Computed values

According to HSE06, Pb3SnTe4 [R-3m] has a calculated minimum direct band gap of 0.89 eV and a calculated band gap with SOC of 0.12 eV. At the r2SCAN level, LaPO₄ (lanthanum phosphate) [P2₁/c, monoclinic] shows a clamped-ion permittivity ε_∞ computed with the r2SCAN functional of 3.34. At the r2SCAN+rVV10 level, tetragonal silver indium selenide shows a magnetization M of 0.00 μ_B/atom. At the DD-r2SCANH with spin-orbit coupling level, NaZn2AlS4 [I-42m] shows a lowest direct band-to-band transition energy minus band gap in DD-r2SCANH of 0.00 eV. According to Boltzmann equation in r2SCAN, SbO(PO4) [P212121] has a proportion of κ_L due to wave-like phonon tunnelling at 300 K (Boltzmann equation, r2SCAN) of 3.83 %, a κ_L,max/κ_L,min at 300 K (r2SCAN, BTE) of 2.32, a lattice thermal conductivity along the least conductive direction at 300 K (BTE, r2SCAN) of 4.30 W/(m·K), a mean relative phonon linewidth at 300 K (BTE, r2SCAN) of 1.12 % and a lattice thermal conductivity (κ_xx + κ_yy + κ_zz)/3 at 300 K in r2SCAN of 6.73 W/(m·K). According to r2SCAN, PtAlGe [F-43m] has a K_0 of 139 GPa. At the DD-r2SCANH with spin-orbit coupling level, In₁₀MgO₁₆ [R3m, rhombohedral] shows a calculated VBM–CBM gap of 3.45 eV. According to r2SCAN, Co₂GeTi [Fm3̄m, cubic] has a calculated VBM–CBM gap of 0.00 eV. At the r2SCAN level, AlPr₂Zn₇ [P4̄m2, tetragonal] shows an enthalpy of formation of -0.40 eV/atom. At the Meep, on r2SCAN+rVV10 with the gap of HSE06 level, GaSe₂Ta₄Te₆ [Imm2, orthorhombic] shows a wire grid polarizer contrast ratio at 365 nm of 23.1 dB and a transmission of the wire grid at 365 nm of 68 %. At the r2SCAN level, Cs₂O₁₄Te₂U₃ [P1̄, triclinic] shows a K_0 of 24 GPa. At the phonons at Γ and the response to a field (r2SCAN) level, AgZn2InSe4 [I-42m] (temperature: 900, bands: hse06, carriers: electrons, doping: 19) shows a static dielectric constant used in AMSET of 10.4 and a ħω_po of 27 meV. At the r2SCAN level, Ti6Ge3As2 [Ibam] shows a r2SCAN electron-phonon resistivity at 300 K in the lowest-resistivity direction, including any SOC correction of 103.49 micro-ohm cm and a density × phonon-limited electrical resistivity at 300 K of 1000.9 μΩ cm g/cm³. According to r2SCAN with independent particles and r2SCANh's gap, AsGaSZn [R3m, rhombohedral] (gap: own, wavelength: 589, thickness: 500) has a polarization anisotropy of the absorption onset of 0.49 eV, an optical absorption coefficient α at 589 nm of 0.73 per μm, a theoretical maximum solar cell efficiency for a film 500 nm thick of 17.2 % and a high-frequency dielectric constant ε_∞ in the independent-particle approximation of 7.40. At the r2SCAN+rVV10 level, Th₃Y [Pm3̄m, cubic] shows a mean atomic volume of 31.7 Å3/atom. According to r2SCAN, CuAs2O6 [C2/m] has an enthalpy of formation of -1.16 eV/atom. According to r2SCAN+rVV10, the (100) surface of Ir2S3 [Pbcn] has an ionization potential of 5.25 eV. According to HSE06, I₅La₅Ni [C2/m, monoclinic] has a magnetization M of 0.00 μ_B/atom. Measurements on BaIn2O4 (monoclinic, P21/c) find a band gap of 2.8 eV (powder, diffuse reflectance). According to r2SCANh, BaIn2O4 [P63] has a calculated VBM–CBM gap of 2.87 eV. According to r2SCAN, BaBiSn₂ [Cm, monoclinic] has a magnetization M of 0.00 μ_B/atom. At the r2SCAN level, O₄Pm₂SeSi [Pbcm, orthorhombic] shows a density ρ of 6.33 g cm⁻³ and a decomposition energy ΔE_d (compound minus competing phases) of -54 meV per atom. According to r2SCAN+rVV10, Nb₅Se₂ [I4/mmm, tetragonal] has a G-modulus of 29 GPa and a Young's modulus of 78 GPa. According to r2SCAN, with independent particles, As₂DyNi₄ [P4₂/mnm, tetragonal] has a k (film, λ = 193 nm) of 1.81, a film n at 193 nm of 2.00 and a thickness for OD 3 at 193 nm of 58 nm. According to r2SCAN+rVV10, Ag₂MgSiTe₄ [I4̄, tetragonal] has a G-modulus of 14 GPa and a Young's modulus of 37 GPa.